When a neutral Ge vacancy in Sr3GeO5 in P-43m (36-atom cell) is calculated with r2SCAN+D3(BJ)-ATM, the calculated widest gap near the Fermi level is 1.313 eV and the calculated gap between filled and empty levels is 1.313 eV. When a neutral Rb<sub>Ag</sub> center in Ag<sub>3</sub>Rb<sub>2</sub>FrSb<sub>2</sub> in R-3m (32-atom cell) is calculated with CAM-B3LYP (remark: doubtful: the cell, or its vacuum, may be too small for this result), the calculated widest gap near the Fermi level is 3.136 eV and the calculated gap between filled and empty levels is 3.136 eV. We ran r2SCAN+rVV10 on Pt substituting for V in scheelite-type ScVO4 in I41/a (1 in 4) and found that its calculated widest gap near the Fermi level is 1.116 eV and its calculated gap between filled and empty levels is 0.147 eV. Experimentally, undoped ScVO4 (I41/amd) has an optical gap of 3.49 eV (77 K, lowest band of the luminescence excitation spectrum). When Ga2AlN3 in P-4m2 is calculated with DD-RSH-CAM, the calculated widest gap near the Fermi level is 4.336 eV and the calculated gap between filled and empty levels is 4.336 eV. In the lab, Ga2AlN3 (alloy, P63mc) shows a band gap of 4.09 eV (film, photoluminescence peak). We ran GW (G0W0 from HSE06) on a Mg<sub>Bi</sub> center in demicheleite-(Cl) (BiSCl) (25% Mg) and found that its calculated widest gap near the Fermi level is 1.423 eV and its calculated gap between filled and empty levels is 1.050 eV. Measurements on undoped BiSCl (SbSI type, Pnma) find a band gap of 1.89 eV. When GaPO<sub>2</sub>S<sub>2</sub> in P1 is calculated with RS-DDH, the calculated widest gap near the Fermi level is 5.228 eV and the calculated gap between filled and empty levels is 5.228 eV. When Ga<sub>6</sub>NP<sub>3</sub>As<sub>2</sub> in Pm is calculated with M05 (remark: doubtful), the calculated widest gap near the Fermi level is 0.875 eV and the calculated gap between filled and empty levels is 0.875 eV. When a P<sub>N</sub> center (6-fold site) in HfZnN<sub>2</sub> in P3m1 (1 in 18) is calculated with r2SCAN+rVV10, the calculated widest gap near the Fermi level is 2.202 eV and the calculated gap between filled and empty levels is 2.202 eV. We ran HISS on MnB2SnO6 in R-3 and found that its calculated widest gap near the Fermi level is 5.418 eV, its calculated gap between filled and empty levels is 5.418 eV and its largest spin moment on one atom is 4.532 μB. We ran HSE06 hybrid DFT on Al<sub>13</sub>BeP<sub>4</sub>As<sub>10</sub> in C2 and found that its calculated widest gap near the Fermi level is 1.748 eV and its calculated gap between filled and empty levels is 0.000 eV. We ran B3PW91 on a neutral Si-on-Sn antisite (site 2 of 2) in Sn2Si5CGe6 in P1 (28-atom cell) (remark: doubtful) and found that its calculated widest gap near the Fermi level is 0.299 eV and its calculated gap between filled and empty levels is 0.299 eV. When a neutral Va<sub>Cd</sub> center in CdCsBr<sub>3</sub> in P6<sub>3</sub>/mmc (30-atom cell) is calculated with r2SCAN meta-GGA, the calculated widest gap near the Fermi level is 3.596 eV and the calculated gap between filled and empty levels is 0.000 eV. Measurements on undoped CdCsBr3 (P63/mmc) find an optical gap of 4.1 eV (experimental value quoted from earlier work). When CaSnO3 in R-3 is calculated with DD-RSH-CAM, the calculated widest gap near the Fermi level is 6.149 eV and the calculated gap between filled and empty levels is 6.149 eV. As measured, CaSnO3 (R-3) has a band gap of 4.4 eV (powder, optical absorption). When Tl<sub>5</sub>Te<sub>2</sub>Br in I4/mcm is calculated with GW (G0W0 from r2SCAN), the calculated widest gap near the Fermi level is 0.500 eV and the calculated gap between filled and empty levels is 0.500 eV. We ran BLYP on a neutral O<sub>i</sub> center in B<sub>6</sub>PAs<sub>3</sub>Sb<sub>2</sub> in P3m1 (48-atom cell) and found that its calculated widest gap near the Fermi level is 0.229 eV and its calculated gap between filled and empty levels is 0.229 eV. When a Sc<sub>Al</sub> center in 2H-AlCuO<sub>2</sub> (1 in 8) is calculated with HSE06 hybrid DFT, the calculated widest gap near the Fermi level is 3.445 eV and the calculated gap between filled and empty levels is 3.445 eV.